{"compound": "BeHfSi", "space_group": "P63/mmc, no. 194", "method": "PBE", "lowest Γ-point phonon frequency excluding acoustic modes (imaginary reported as negative) [cm^-1]": 126.0}
{"compound": "β-NiGa", "system": "-2% biaxial strain in the (110) plane", "method": "SevenNet-0 (machine-learned potential)", "strain energy per atom [meV/atom]": 5.901, "direction-averaged in-plane stress σ_ip (positive for tension) [GPa]": -4.097}
{"compound": "half-Heusler HfPtGe", "space_group": "F-43m", "method": "LDA", "reciprocal of the direction-averaged inverse hole effective mass [m₀]": 0.323, "shear modulus (VRH average) [GPa]": 67.70, "isotropic Young's modulus in the Voigt–Reuss–Hill (VRH) scheme [GPa]": 179.8, "single-crystal elastic constant C11 [GPa]": 238.6, "single-crystal elastic constant C12 [GPa]": 142.1, "single-crystal elastic constant C44 [GPa]": 84.92}
{"compound": "B2NP", "space_group": "Cm, no. 8", "method": "GFN1-xTB (tight binding)", "cell volume per atom [Å3/atom]": 8.9}
{"compound": "tungstic oxide (WO3)", "space_group": "Cmcm, no. 63", "system": "-2% uniaxial strain along [100]", "method": "r2SCAN", "strain energy per atom [meV/atom]": 3.137, "axial stress under uniaxial loading (tensile positive) [GPa]": -3.394}
{"compound": "MgGeN2", "space_group": "R-3m", "system": "+2% biaxial strain in the (0001) plane, other dimensions held", "observed": "MgGeN2 (Pna21): band gap = 4.28 eV (film, optical transmittance)", "method": "HSE06@PBE", "calculated VBM–CBM gap [eV]": 3.34}
{"compound": "MoPt2-type VPt2", "space_group": "Immm, no. 71", "system": "+2.4% biaxial strain in the (100) plane, other dimensions held", "method": "MEAM (force field)", "strain energy per atom [meV/atom]": 30.12, "direction-averaged in-plane stress σ_ip (positive for tension) [GPa]": 12.73}
{"compound": "Ni3Hg2Ga", "space_group": "P4/mmm, no. 123", "system": "-0.75% uniaxial strain along [110]", "method": "PBE", "average transverse strain [%]": 0.294}